DFT results

At the HSE06 level, FePt4Zn (space group P4/mmm) shows a density of states within about 0.2 eV of the Fermi level of 0.369 states/eV per atom, a spin polarisation near the Fermi level of -25.63 % and a largest spin moment on one atom of 3.550 μB. According to PBEsol, Pd2Pt3Fe2 (space group C2/m, #12) (spins parallel) has a largest spin moment on one atom of 3.014 μB, a density of states within about 0.4 eV of the Fermi level of 1.015 states/eV per atom and a spin polarisation near the Fermi level of -23.87 %. According to PBEsol, Sn4Al2Sr3 (space group C2/m, #12) (remark: without LO-TO splitting) has a highest zone-center phonon frequency of 256 cm⁻¹. According to r²SCAN, D022 NbAl3 (space group I4/mmm) (+2.25% shear strain between [100] and [001]) has a mean distance to the nearest neighbour of 2.709 Å, a shortest distance from Al to its first shell of neighbours of 2.706 Å and a longest distance from Al to its first shell of neighbours of 2.911 Å. At the MACE-MPA-0 (machine-learned potential) level, TiAu3 (space group Pm-3m) shows a longitudinal speed of sound in a polycrystal of 3.299 km/s, a transverse speed of sound in a polycrystal of 1.218 km/s and an elastic Debye temperature of 157.8 K. At the r²SCAN+D3(BJ) level, C10H10Cl2CdN6O2 (space group P-1, #2) (remark: doubtful: it includes the strain energy of another functional's geometry) shows a formation energy of -0.34 eV per atom. At the SCAN+rVV10 level, ZnDySi (space group P-6m2, #187) shows a density of states within about 0.2 eV of the Fermi level of 1.494 states/eV per atom, a mean Fermi velocity of 1.622 10⁵ m/s, a spin polarisation near the Fermi level of -76.30 % and a largest spin moment on one atom of 4.892 μB. Measurements on unstrained TiNiO3 (R-3) find a volume of 10.11 Å³/atom (diffraction). At the HSE06 level, ilmenite TiNiO3 (space group R-3, #148) (-2% uniaxial strain along [0001]) shows a volume of 9.9 Å³ per atom. At the PBEsol level, NiBa3O4 (space group R-3c, #167) (-0.5% biaxial strain in the (0001) plane) shows a lattice constant a of 7.700 Å, a lattice constant c of 16.57 Å, a density of 6.263 g/cm³, a mean distance to the nearest neighbour of 2.251 Å, a shortest distance from O to its first shell of neighbours of 1.810 Å and a longest distance from O to its first shell of neighbours of 2.697 Å. According to PBEsol, Pd3Au3In2 (space group Pmmm) has a shear modulus (Hill average) of 37.16 GPa, a Young's modulus (Hill average) of 103.5 GPa, a Poisson's ratio (Hill average) of 0.393, a longitudinal speed of sound in a polycrystal of 3.848 km/s, a transverse speed of sound in a polycrystal of 1.616 km/s and an elastic Debye temperature of 213.2 K. At the GAM level, TlAg2RbSe2 (space group P-3m1, #164) shows an elastic constant C33 of 27.19 GPa, an elastic constant C44 of 8.91 GPa, a Poisson's ratio (Hill average) of 0.284, a longitudinal speed of sound in a polycrystal of 2.597 km/s, a transverse speed of sound in a polycrystal of 1.425 km/s and an elastic Debye temperature of 149.4 K. According to r²SCAN, NiNbSi (space group Imm2, #44) has a density of states within about 0.2 eV of the Fermi level of 0.462 states/eV per atom and an energy relative to the Pnma structure of 73.86 meV/atom.